Computed values

We ran r2SCAN meta-GGA on Li₂TeO₃ (space group P321) and found that its CBM effective mass is 1.32 m_e.
When CsSnCl₃ (space group Pnma) is calculated with HSE06 hybrid DFT, the volume per atom is 33.5 A^3/atom. When CsSnCl3 (Pm-3m) is measured, the volume is 33.35 Å³/atom (diffraction).